Simulation summary

## Na3TaNb2O9 [P-3m1]
PBE results
a-axis lattice constant: 5.623 Å
lattice parameter c: 6.887 Å
crystal density: 5.105 g cm⁻³
mean distance to the closest neighbouring atom: 2.150 Å
distance from sodium to the closest atom in its first coordination shell: 2.801 Å
maximum distance from Na to its first-shell neighbors: 2.823 Å

## La2ScAlO6 [P4/mbm]
PBEsol results
electron band mass: 0.68 m_e

## wurtzite Si0.5Ge0.5
optB88-vdW results
isotropic shear modulus μ (Hill approximation): 55.83 GPa
E_Hill: 133.7 GPa
C11: 157.6 GPa
C12: 39.12 GPa
C13: 22.03 GPa

## CrB-type SrSi
PW91 results
cell volume per atom: 27.7 A^3/atom
measured: volume = 27.64 Å³/atom (diffraction)

## Co2PtNiSi4 [Pm], +6.75% shear strain between [100] and [010]
MACE-MPA-0 (machine-learned potential) results
strain energy Es: 19.28 meV atom⁻¹
stress in shear: 7.065 GPa

## In3AlB2P6 [Cm]
PBE+D3(BJ) results
remark: doubtful
electron band mass: 0.35 m_e

## ordered Hg0.5Zn0.5S [P63mc]
Stillinger-Weber (force field) results
isotropic shear modulus μ (Hill approximation): 28.12 GPa
E_Hill: 76.14 GPa
C11: 130.4 GPa
C12: 67.34 GPa
C13: 63.95 GPa
C33: 130.2 GPa

## FeB-type TiSi [Pnma], -1.5% uniaxial strain along [010]
PBE results
cell volume per atom: 14.8 A^3/atom